DFT results

C<sub>9</sub>H<sub>7</sub>N<sub>3</sub> (No. 2) was studied in r2SCAN+D3(BJ), where its a equals 3.806 Å, its lattice parameter b equals 8.661 Å, its c lattice constant equals 12.01 Å, its crystallographic density D<sub>x</sub> equals 1.344 g/cm^3 and its avg. NN distance r<sub>NN</sub> equals 1.144 Å.
In<sub>2</sub>Al<sub>6</sub>AsPSb<sub>6</sub> (No. 8) ((001) biaxial strain, ε = -3%) was studied in HSE06 hybrid DFT, where its a equals 14.52 Å, its lattice parameter b equals 8.367 Å, its c lattice constant equals 8.682 Å, its crystallographic density D<sub>x</sub> equals 4.657 g/cm^3, its avg. NN distance r<sub>NN</sub> equals 2.535 Å and its shortest Al–neighbor distance in the first coordination shell equals 2.407 Å.
Within r2SCAN meta-GGA, alpha-zinc pyrovanadate is found to have an a of 7.471 Å, a lattice parameter b of 8.284 Å, a c lattice constant of 10.12 Å, a crystallographic density D<sub>x</sub> of 3.933 g/cm^3, an avg. NN distance r<sub>NN</sub> of 1.746 Å and a lattice parameter β (conventional cell) of 111.6 degrees. In the lab, it shows a = 7.434, b = 8.325, c = 10.095 Å (powder X-ray diffraction, on the paper's own axes).
Within DFT (PBEsol), Cs2MnF5 (P4/mmm) (+1% biaxial strain in the (001) plane) (remark: not the ground state) is found to have an a of 6.346 Å, a c lattice constant of 4.253 Å, a crystallographic density D<sub>x</sub> of 4.030 g/cm^3, an avg. NN distance r<sub>NN</sub> of 2.209 Å, a shortest Mn–neighbor distance in the first coordination shell of 1.864 Å and a longest Mn–neighbour distance in the first coordination sphere of 1.864 Å. Measurements on unstrained Cs2MnF5 (P4/mmm) find a = 6.42, c = 4.229 Å (298 K, X-ray diffraction).
Within r2SCAN meta-GGA, ZnSnAs2 (Fdd2) is found to have an a of 8.294 Å, a lattice parameter b of 8.299 Å, a c lattice constant of 11.76 Å, a crystallographic density D<sub>x</sub> of 5.482 g/cm^3 and an avg. NN distance r<sub>NN</sub> of 2.505 Å. Experiment gives ZnSnAs2 (I-42d) a density of 5.533 g/cm³ (X-ray).
Pb2SeS (P4/mmm) (-0.75% biaxial strain in the (001) plane) was studied in r2SCAN meta-GGA, where its a equals 4.269 Å, its c lattice constant equals 6.089 Å, its crystallographic density D<sub>x</sub> equals 7.863 g/cm^3, its avg. NN distance r<sub>NN</sub> equals 3.019 Å, its shortest S–neighbor distance in the first coordination shell equals 3.019 Å and its longest S–neighbour distance in the first coordination sphere equals 3.045 Å.
PuCoC<sub>2</sub> (No. 38) ((001) biaxial strain, ε = +0.75%) was studied in DFT (PBEsol), where its a equals 3.585 Å, its lattice parameter b equals 4.522 Å, its c lattice constant equals 5.828 Å, its crystallographic density D<sub>x</sub> equals 11.50 g/cm^3, its avg. NN distance r<sub>NN</sub> equals 1.834 Å and its shortest Pu–neighbor distance in the first coordination shell equals 2.611 Å.
MoCo<sub>5</sub> (No. 65) ((100) biaxial strain, ε = +3%) was studied in r2SCAN meta-GGA, where its a equals 3.386 Å, its lattice parameter b equals 11.26 Å, its c lattice constant equals 3.639 Å, its crystallographic density D<sub>x</sub> equals 9.349 g/cm^3, its avg. NN distance r<sub>NN</sub> equals 2.463 Å and its shortest Mo–neighbor distance in the first coordination shell equals 2.485 Å.
CN (No. 58) (under 8 GPa) was studied in HSE06 hybrid DFT, where its a equals 3.887 Å, its lattice parameter b equals 5.209 Å, its c lattice constant equals 2.346 Å, its crystallographic density D<sub>x</sub> equals 3.638 g/cm^3, its avg. NN distance r<sub>NN</sub> equals 1.416 Å and its shortest N–neighbor distance in the first coordination shell equals 1.416 Å. Measurements on CN (Pnnm) find a = 3.935 Å (single crystal, synchrotron single-crystal XRD, on the paper's own axes).
Within r2SCAN+rVV10, Ge<sub>2</sub>Bi<sub>2</sub>S<sub>5</sub> (No. 164) ((0001) biaxial strain, ε = +1.2%) is found to have an a of 3.971 Å, a c lattice constant of 15.47 Å, a crystallographic density D<sub>x</sub> of 5.687 g/cm^3, an avg. NN distance r<sub>NN</sub> of 2.725 Å, a shortest Ge–neighbor distance in the first coordination shell of 2.729 Å and a longest Ge–neighbour distance in the first coordination sphere of 2.741 Å.
CaCoGe (No. 129) was studied in r2SCAN meta-GGA, where its a equals 4.026 Å, its c lattice constant equals 6.905 Å, its crystallographic density D<sub>x</sub> equals 5.093 g/cm^3, its avg. NN distance r<sub>NN</sub> equals 2.580 Å, its shortest Ge–neighbor distance in the first coordination shell equals 2.377 Å and its longest Ge–neighbour distance in the first coordination sphere equals 2.377 Å.
Within r2SCAN meta-GGA, Cu2CdHfSe4 (Fmm2) is found to have an a of 8.271 Å, a lattice parameter b of 8.279 Å, a c lattice constant of 11.38 Å, a crystallographic density D<sub>x</sub> of 6.256 g/cm^3 and an avg. NN distance r<sub>NN</sub> of 2.476 Å.
Mn<sub>2</sub>Zn<sub>5</sub>Ga (No. 55) was studied in r2SCAN meta-GGA, where its a equals 5.402 Å, its lattice parameter b equals 10.80 Å, its c lattice constant equals 3.790 Å, its crystallographic density D<sub>x</sub> equals 7.607 g/cm^3 and its avg. NN distance r<sub>NN</sub> equals 2.647 Å.
Within r2SCAN meta-GGA, Pd<sub>3</sub>InSn<sub>2</sub> (No. 187) (under 2 GPa) is found to have an a of 5.589 Å, a c lattice constant of 4.471 Å, a crystallographic density D<sub>x</sub> of 9.220 g/cm^3, an avg. NN distance r<sub>NN</sub> of 2.762 Å, a shortest Sn–neighbor distance in the first coordination shell of 2.754 Å and a longest Sn–neighbour distance in the first coordination sphere of 2.795 Å.
Ba<sub>2</sub>ScBiO<sub>6</sub> (No. 225) was studied in HSE06 hybrid DFT, where its a equals 8.363 Å, its crystallographic density D<sub>x</sub> equals 7.093 g/cm^3 and its avg. NN distance r<sub>NN</sub> equals 2.259 Å.
Within r2SCAN meta-GGA, Ti<sub>8</sub>Al<sub>4</sub>CN<sub>3</sub> (No. 164) (-2% axial strain in the [1-100] direction) is found to have an a of 2.957 Å, a c lattice constant of 27.41 Å, a crystallographic density D<sub>x</sub> of 4.309 g/cm^3, an avg. NN distance r<sub>NN</sub> of 2.255 Å, a shortest Al–neighbor distance in the first coordination shell of 2.820 Å and a longest Al–neighbour distance in the first coordination sphere of 3.009 Å.
FePt<sub>6</sub>Ni (No. 123) ((001) biaxial strain, ε = +2%) was studied in DFT (PBEsol), where its a equals 3.917 Å, its c lattice constant equals 7.474 Å, its crystallographic density D<sub>x</sub> equals 18.61 g/cm^3, its avg. NN distance r<sub>NN</sub> equals 2.705 Å, its shortest Fe–neighbor distance in the first coordination shell equals 2.703 Å and its longest Fe–neighbour distance in the first coordination sphere equals 2.770 Å.
Within DFT (PBEsol), PtNi<sub>7</sub> (No. 65) ((001) biaxial strain, ε = +1.6%) is found to have an a of 5.088 Å, a lattice parameter b of 10.16 Å, a c lattice constant of 3.457 Å, a crystallographic density D<sub>x</sub> of 11.27 g/cm^3, an avg. NN distance r<sub>NN</sub> of 2.464 Å and a shortest Ni–neighbor distance in the first coordination shell of 2.447 Å.
Within r2SCAN meta-GGA, In<sub>2</sub>O<sub>3</sub> (indium oxide) (No. 12) ((001) biaxial strain, ε = -1.5%) is found to have an a of 13.49 Å, a lattice parameter b of 3.260 Å, a c lattice constant of 8.409 Å, a crystallographic density D<sub>x</sub> of 7.615 g/cm^3, an avg. NN distance r<sub>NN</sub> of 2.128 Å and a shortest In–neighbor distance in the first coordination shell of 2.067 Å. In the lab, unstrained In2O3 (bcc, Ia-3) shows a density of 7.18 g/cm³.
Zn<sub>3</sub>S<sub>2</sub>Se (No. 186) (under 2 GPa) was studied in r2SCAN meta-GGA, where its a equals 3.835 Å, its c lattice constant equals 18.92 Å, its crystallographic density D<sub>x</sub> equals 4.675 g/cm^3 and its avg. NN distance r<sub>NN</sub> equals 2.332 Å.
SiO<sub>2</sub> (silica) (No. 40) (under 4 GPa) was studied in HSE06 hybrid DFT, where its a equals 8.091 Å, its lattice parameter b equals 8.560 Å, its c lattice constant equals 4.757 Å, its crystallographic density D<sub>x</sub> equals 2.423 g/cm^3, its avg. NN distance r<sub>NN</sub> equals 1.606 Å and its shortest O–neighbor distance in the first coordination shell equals 1.605 Å. As measured, SiO2 (hexagonal) at ambient pressure has a density of 2650 kg/m³ (298 K).
Within r2SCAN meta-GGA, ScIn<sub>3</sub>S<sub>6</sub> (No. 148) ((10-10) biaxial strain, ε = +0.5%) is found to have an a of 6.556 Å, a c lattice constant of 35.51 Å, a crystallographic density D<sub>x</sub> of 4.364 g/cm^3, an avg. NN distance r<sub>NN</sub> of 2.565 Å, a shortest Sc–neighbor distance in the first coordination shell of 2.568 Å and a longest Sc–neighbour distance in the first coordination sphere of 2.622 Å.
Within r2SCAN meta-GGA, beta-CoGa is found to have an a of 2.844 Å, a crystallographic density D<sub>x</sub> of 9.286 g/cm^3, an avg. NN distance r<sub>NN</sub> of 2.463 Å, a shortest Co–neighbor distance in the first coordination shell of 2.463 Å and a longest Co–neighbour distance in the first coordination sphere of 2.463 Å. Experimentally, it has a = 2.875 Å (B2).
Within r2SCAN+D3(BJ), W2Re3S6Se4 (Cm) is found to have an a of 15.74 Å, a lattice parameter b of 3.168 Å, a c lattice constant of 11.37 Å, a crystallographic density D<sub>x</sub> of 8.417 g/cm^3, an avg. NN distance r<sub>NN</sub> of 2.414 Å and a lattice parameter β (conventional cell) of 92.74 degrees.
CoGeF<sub>4</sub> (No. 15) (under 3 GPa) was studied in HSE06 hybrid DFT, where its a equals 7.032 Å, its lattice parameter b equals 10.83 Å, its c lattice constant equals 5.102 Å, its crystallographic density D<sub>x</sub> equals 4.574 g/cm^3, its avg. NN distance r<sub>NN</sub> equals 2.033 Å and its ⟨d⟩ from the Co site to its 6 NNs equals 2.044 Å.
Bi<sub>2</sub>AlS<sub>4</sub>I (No. 12) ((001) biaxial strain, ε = -2%) was studied in r2SCAN meta-GGA, where its a equals 11.91 Å, its lattice parameter b equals 3.755 Å, its c lattice constant equals 10.35 Å, its crystallographic density D<sub>x</sub> equals 5.611 g/cm^3, its avg. NN distance r<sub>NN</sub> equals 2.599 Å and its shortest S–neighbor distance in the first coordination shell equals 2.377 Å.
Within HSE06 hybrid DFT, Ge<sub>2</sub>N<sub>2</sub>O (No. 36) (+0.75% axial strain in the [100] direction) is found to have an a of 9.421 Å, a lattice parameter b of 5.773 Å, a c lattice constant of 5.123 Å, a crystallographic density D<sub>x</sub> of 4.512 g/cm^3, an avg. NN distance r<sub>NN</sub> of 1.779 Å and a shortest O–neighbor distance in the first coordination shell of 1.754 Å. Measurements on Ge2N2O (Cmc21) find a = 9.312, b = 5.755, c = 5.105 Å (time-of-flight neutron diffraction, on the paper's own axes).
Within r2SCAN meta-GGA, Mg3Y4Ag (P4/mmm) (-0.5% biaxial strain in the (110) plane) is found to have an a of 3.751 Å, a c lattice constant of 15.01 Å, a crystallographic density D<sub>x</sub> of 4.217 g/cm^3, an avg. NN distance r<sub>NN</sub> of 3.218 Å, a shortest Ag–neighbor distance in the first coordination shell of 3.158 Å and a longest Ag–neighbour distance in the first coordination sphere of 3.176 Å.
Ba<sub>2</sub>PtCu (No. 160) was studied in r2SCAN meta-GGA, where its a equals 4.497 Å, its c lattice constant equals 25.34 Å, its crystallographic density D<sub>x</sub> equals 5.986 g/cm^3, its avg. NN distance r<sub>NN</sub> equals 2.940 Å and its smallest separation between any platinum atom and another atom equals 2.596 Å.
Ti<sub>5</sub>Sn (No. 65) was studied in r2SCAN meta-GGA, where its a equals 4.059 Å, its lattice parameter b equals 13.17 Å, its c lattice constant equals 3.994 Å, its crystallographic density D<sub>x</sub> equals 5.569 g/cm^3 and its avg. NN distance r<sub>NN</sub> equals 2.847 Å.
NbW<sub>3</sub>Ni<sub>4</sub>Ge<sub>4</sub> (No. 6) ((001) biaxial strain, ε = +1.5%) was studied in r2SCAN meta-GGA, where its a equals 6.340 Å, its lattice parameter b equals 3.682 Å, its c lattice constant equals 7.085 Å, its crystallographic density D<sub>x</sub> equals 11.74 g/cm^3, its avg. NN distance r<sub>NN</sub> equals 2.422 Å and its shortest Ni–neighbor distance in the first coordination shell equals 2.294 Å.
C<sub>14</sub>H<sub>16</sub>N<sub>2</sub>Se<sub>6</sub> (No. 2) (under 4 GPa) was studied in r2SCAN+D3(BJ), where its a equals 4.217 Å, its lattice parameter b equals 9.475 Å, its c lattice constant equals 9.767 Å, its crystallographic density D<sub>x</sub> equals 2.987 g/cm^3, its avg. NN distance r<sub>NN</sub> equals 1.260 Å and its mean distance between the Se site and its first-shell neighbors equals 1.883 Å.